Simulation summary

At the vdW-DF2 level, K<sub>2</sub>ScSbTeS<sub>3</sub> (space group Pm, monoclinic) (remark: doubtful: it includes the strain energy of another functional's geometry) shows an alloy formation enthalpy from the P2/m parent compounds K<sub>2</sub>ScSbTe<sub>4</sub> and K<sub>2</sub>ScSbS<sub>4</sub> of 34.09 meV/atom. Measurements on BaSi2 (Pnma) find a formation enthalpy of -36.6 kcal/mol (298 K). According to AM05, BaSi<sub>2</sub> (space group P6<sub>3</sub>/mmc, hexagonal) (remark: doubtful: it includes the strain energy of another functional's geometry) has an enthalpy of formation of -0.46 eV atom⁻¹. According to MACE-MPA-0 (machine-learned potential), Ti6Co4CuAg (space group I4/mmm) has a VRH shear modulus G of 42.29 GPa, a polycrystalline Young's modulus (Hill) of 115.0 GPa, a highest Gamma-point phonon wavenumber of the calculated cell of 325.4 cm^-1, a ν<sub>H</sub> of 0.360, a longitudinal sound velocity v<sub>l</sub> (polycrystalline) of 5.345 km/s and a v<sub>t</sub> (polycrystal) of 2.500 km/s. According to HSE06, BeMg<sub>3</sub>SeTe<sub>3</sub> (space group P3m1, trigonal) has a theoretical density of 3.909 g cm⁻³, a mean nearest-neighbour (NN) spacing of 2.585 angstrom, a lattice parameter along the a axis of 4.308 angstrom, a lattice constant c of 14.37 angstrom and an average distance from the Be site to its 4 nearest neighbors of 2.555 angstrom. At the r2SCAN level, Au3Ag (space group Pmm2) (at 3 GPa) shows a lattice parameter along the a axis of 2.892 angstrom, a lattice parameter b of 4.774 angstrom, a lattice constant c of 4.966 angstrom, a theoretical density of 16.92 g cm⁻³, a mean nearest-neighbour (NN) spacing of 2.870 angstrom and a shortest Au–X distance (X in the first shell) of 2.868 angstrom. At the PET-OMat-S (machine-learned potential) level, Mg3ZrIr4 (space group Im-3m) shows a lowest optical phonon frequency at Γ (imaginary shown as negative) of 73.07 cm^-1. At the r2SCAN level, CaLa<sub>2</sub>Cu (space group R-3m, rhombohedral) shows an electronic density of states near the Fermi level (within about 0.2 eV) of 1.335 states/eV per atom and a mean Fermi speed of 2.122 10⁵ m/s. At the SevenNet-l3i5+D3(BJ) (machine-learned potential) level, Ga2SeS (space group R3m) (+1% uniaxial strain along [1-100], other dimensions held) shows a lowest optical phonon frequency at Γ (imaginary shown as negative) of 14.45 cm^-1. According to HSEsol, MAX-phase Mo<sub>2</sub>GaC has a cell volume per atom of 12.8 A^3/atom. According to r2SCAN, FrAu<sub>2</sub>CuS<sub>2</sub> (space group C2/m, monoclinic) has a cell volume per atom of 30.1 A^3/atom. According to r2SCAN+SOC, La6Al2O (space group Fm-3m) (-0.75% uniaxial strain along [110]) has an electronic density of states near the Fermi level (within about 0.2 eV) of 0.907 states/eV per atom, a strain energy of 0.335 meV/atom and an axial stress under uniaxial loading (tensile positive) of -0.501 GPa. According to r2SCAN, PbSc<sub>2</sub>GeO<sub>6</sub> (space group R3, rhombohedral) has a lowest optical phonon frequency at Γ (imaginary shown as negative) of 76.73 cm^-1. At the r2SCAN+D3(BJ) level, AsSeCl (space group C2/m, monoclinic) (at 3 GPa) shows a calculated E<sub>g</sub>^dir of 1.226 eV. According to MACE-MPA-0 (machine-learned potential), TiPtPd (space group P4/nmm, tetragonal) has an enthalpy of formation of -0.76 eV atom⁻¹. In experiments on unstrained CdS (wurtzite, P63mc), the band gap is 2.5 eV. At the r2SCAN level, wurtzite CdS (space group P6<sub>3</sub>mc, hexagonal) (+2% strain along [11-20], no Poisson relaxation) shows a calculated bandgap energy of 1.55 eV. At the Stillinger-Weber (force field) level, Cd5HgSe4Te2 (space group P3m1) (+1.5% uniaxial strain along [11-20]) (remark: without LO-TO splitting) shows a highest-frequency Γ mode without LO–TO splitting of 249 cm^-1. At the BEEF-vdW level, Zr<sub>2</sub>MoAu (space group Fm-3m, cubic) (lattice parameters set to Ti<sub>2</sub>MoAu values) shows a lowest optical phonon frequency at Γ (imaginary shown as negative) of 171.3 cm^-1. According to r2SCAN, LaInAlGe2 (space group P3m1) (on the lattice of SrInAlGe2) has an electronic density of states near the Fermi level (within about 0.2 eV) of 0.445 states/eV per atom, a directionally averaged bare plasma frequency of 3.973 eV, a c-axis unscreened plasma energy of 2.779 eV, an orientation-averaged ρλ product of 18.83 10⁻¹⁶ Ω m², a ρλ perpendicular to the c-axis of 15.29 10⁻¹⁶ Ω m² and a ρλ figure of merit for c-axis transport of 35.15 10⁻¹⁶ Ω m². At the r2SCAN level, Y3LuO6 (space group P3m1) shows a directionally averaged hole effective mass (harmonic mean) of 1.009 m_0. At the vdW-DF3-opt1 level, ordered P<sub>2</sub>Se<sub>0.5</sub>S<sub>0.5</sub> (space group P-1, triclinic) (remark: doubtful: it includes the strain energy of another functional's geometry) shows an alloy formation enthalpy from the C2/m parent compounds P<sub>2</sub>Se and P<sub>2</sub>S of -1.152 meV/atom. According to revTPSS, TiAg<sub>2</sub>Zn (space group I4/mmm, tetragonal) has a cell volume per atom of 15.7 A^3/atom. According to HSE06, ZrPtGa<sub>2</sub> (space group Cmcm, orthorhombic) has a cell volume per atom of 16.8 A^3/atom. Experiment gives PbSnO3 (Fd-3m) a band gap of 2.8 eV (powder, UV-vis diffuse reflectance). According to PBEsol, PbSnO<sub>3</sub> (space group Pnma, orthorhombic) has a calculated bandgap energy of 1.56 eV. According to MS-B86bl, Mg<sub>2</sub>AgInSe<sub>4</sub> (space group I-42m, tetragonal) has an enthalpy of formation of -0.82 eV atom⁻¹. At the PBEsol level, NaBiTe2 (space group R-3m) shows an enthalpy of formation of -0.52 eV atom⁻¹. At the BEEF-vdW level, GaSBr (space group C2/m, monoclinic) (remark: doubtful) shows an average electron effective mass of 0.59 m_0. According to PBEsol, Ta<sub>2</sub>CrCo (space group Fm-3m, cubic) (lattice parameters set to Ta<sub>2</sub>CrRu values) has an electronic density of states near the Fermi level (within about 0.2 eV) of 0.666 states/eV per atom, a mean Fermi speed of 3.201 10⁵ m/s, a spin polarisation in the vicinity of the Fermi level of 56.07 % and a maximum local spin moment of 1.021 μB. According to PBEsol, InGeTe<sub>2</sub> (space group R-3m, rhombohedral) (under biaxial strain of -1.5% in the (0001) plane) has a lattice parameter along the a axis of 4.203 angstrom, a lattice constant c of 21.24 angstrom, a theoretical density of 6.786 g cm⁻³, a mean nearest-neighbour (NN) spacing of 2.977 angstrom, a shortest Te–X distance (X in the first shell) of 2.949 angstrom and a longest Te bond length in the first coordination shell of 3.060 angstrom. At the LAK level, Cs<sub>2</sub>Mg<sub>2</sub>PAs (space group P4mm, tetragonal) shows a cell volume per atom of 30.4 A^3/atom. According to r2SCAN+D3(BJ), V<sub>4</sub>WRu (space group Cmmm, orthorhombic) (under biaxial strain of -3% in the (001) plane) has a calculated bandgap energy of 0.00 eV. According to PBEsol, BeSiP<sub>2</sub> (space group Pna2<sub>1</sub>, orthorhombic) (remark: without LO-TO splitting) has a highest-frequency Γ mode without LO–TO splitting of 602 cm^-1. According to EAM (force field), Zr<sub>4</sub>Ta (space group P-1, triclinic) has a highest Gamma-point phonon wavenumber of the calculated cell of 206.4 cm^-1.